First-principles data

the (110) TiRhCu surface (I4mm) (t_film = 8.9 Å) was studied in r²SCAN+SOC, where its calculated band gap equals 0.00 eV. the (100) tetragonal CsAgCl2 surface (t_film = 7.4 Å) was studied in HSEsol, where its calculated band gap equals 3.70 eV. In the lab, CsAgCl2 (Cmcm) shows an optical gap of 4.38 eV (powder, indirect, microcrystals grown with NaCl additive (Na/Ag = 0.5), Tauc plot). Within CAM-B3LYP, AgZnCdAlS4 (I-4) is found to have a calculated band gap of 5.48 eV. Within r²SCAN, HfMo3S4Te2Se2 (Cm) is found to have a calculated band gap of 0.00 eV. the (11-20) Nb2CSb surface (R-3m) (t_film = 8.2 Å) was studied in GGA-PBEsol, where its calculated band gap equals 0.00 eV. Within HSE, the (101) NbRu5Al4 surface (P4/mmm) (t_film = 8.9 Å) is found to have a calculated band gap of 0.00 eV. Within HSE12, the (110) surface of Cd2ZnSe3 (Cmc21) (8.2 Å film) is found to have a calculated band gap of 2.92 eV. As measured, bulk Cd2ZnSe3 (alloy, P63mc) has a band gap of 1.99 eV (295 K, photoluminescence). the (110) Nb4Mn5Al surface (P4/mmm) (t_film = 8.6 Å) was studied in HSE, where its calculated band gap equals 0.00 eV. Pb2GeTeSe2 (C2/m) was studied in r²SCAN0, where its calculated band gap equals 1.19 eV. the (110) CdSbSe2I surface (C2/m) (t_film = 7.9 Å) was studied in MGGAC, where its calculated band gap equals 2.46 eV. V4Mo5 (C2/m) was studied in GGA-PBEsol, where its calculated band gap equals 0.00 eV. Pt4AgCu5 (P4/mmm) was studied in optPBE-vdW, where its calculated band gap equals 0.00 eV.